Computed values

Q: What does MS2 give for MnNiO6Pd (P312) (remark: doubtful: it includes the strain energy of another functional's geometry)?
A: The ΔHf is -1.18 eV atom⁻¹.

Task: estimate the LDA result for Co3CrIr3V (P-6m2).
Answer: magnetic moment 0.00 μ_B/atom

Q: What does r2SCAN+D4 give for BF4H3O (P-1) (external pressure of 3 GPa)?
A: The mean atomic volume is 7.9 Å3/atom.
Experimentally, BF4H3O (P-1) at ambient pressure has a volume of 9.84 Å³/atom (diffraction).

Task: estimate the r2SCAN result for Ca2AuMg (P4/mmm) (on the lattice of Ca2AuAg).
Answer: calculated energy band gap 0.00 eV

Q: What does HSE06 give for AgCu8 (I4/mmm) (+1.6% (001) biaxial strain)?
A: The mean atomic volume is 12.7 Å3/atom.

Task: estimate the PBEsol+D3(BJ) result for BiBr6Li2Na (R-3).
Answer: ΔHf -1.54 eV atom⁻¹

Task: estimate the LDA result for RbKAuBi (P21/m).
Answer: mean atomic volume 33.4 Å3/atom

Task: estimate the PBEsol result for As2CaLaNi2 (P-3m1) (remark: doubtful).
Answer: phonon-limited resistivity along the c axis at 300 K 456.0 μΩ-cm

Q: What does HSE12s give for BiIn (P6_3mc)?
A: The D(E) averaged from about 0.2 eV below to about 0.2 eV above EF is 0.031 states/eV per atom.

Task: estimate the r2SCAN result for C2InTi3 MAX phase.
Answer: ΔHf -0.93 eV atom⁻¹

Task: estimate the HSE03 result for Ge2IrLaMg (I-4m2).
Answer: D(E) averaged from about 0.2 eV below to about 0.2 eV above EF 0.338 states/eV per atom

Q: What does PBEsol give for CoNiTa4 (I422) (+0.5% uniaxial deformation along [001])?
A: The minimum optical phonon frequency ω_min at the Γ point (imaginary modes negative) is 71.17 cm^-1.

Q: What does PBEsol give for CN2Zr3 (P-3m1) (constrained to the Ti3CN2 lattice)?
A: The phonon-limited basal-plane resistivity at 300 K is 6.333 μΩ-cm, the phonon-limited resistivity along the c axis at 300 K is 5.780 μΩ-cm, the λep is 0.460 and the electron mean free path λ (300 K) is 13.22 nm.

Q: What does HSEsol give for AlMo (P4/mmm)?
A: The minimum optical phonon frequency ω_min at the Γ point (imaginary modes negative) is 202.7 cm^-1.

Task: estimate the r2SCAN result for MgTiCu2Ga2 (P-3m1) (on the lattice of MgScCu2Ga2).
Answer: electrical resistivity at 300 K 15.6 μΩ-cm

Task: estimate the Stillinger-Weber (force field) result for SSeTeZn3 (Cm) (+3.38% [001]/[010] shear strain).
Answer: energy difference ΔE with respect to the unstrained lattice 3.387 meV atom⁻¹ and shearing stress 1.363 GPa

Q: What does HSE06 give for CMgN2 (P6_3/mmc) (-2.4% uniaxial deformation along [1-100])?
A: The calculated energy band gap is 4.87 eV.

Task: estimate the HSE06+D3(BJ) result for IrSe4Sn (C2/m) (-1.6% (100) biaxial strain).
Answer: mean atomic volume 21.2 Å3/atom

Q: What does r2SCAN+rVV10 give for LaNiSb (P6_3/mmc)?
A: The ΔHf is -0.97 eV atom⁻¹.

Task: estimate the r2SCAN-L result for Al4CoPt3 (R3).
Answer: D(E) averaged from about 0.2 eV below to about 0.2 eV above EF 0.609 states/eV per atom

Q: What does r2SCAN give for Br4I2NaRb2Rh (C2/m)?
A: The εs is 7.2.

Q: What does r2SCAN+D3(BJ) give for GeSi2Ti2V (Cmmm)?
A: The ΔHf is -0.47 eV atom⁻¹.

Task: estimate the CAM-B3LYP result for BeCd4S5 (I-4m2).
Answer: calculated energy band gap 5.03 eV

Task: estimate the HSE06+BSE result for SrCN2 (C2/m).
Answer: ground-state direct-exciton binding energy 1.010 eV and n(589 nm) with excitonic effects 1.847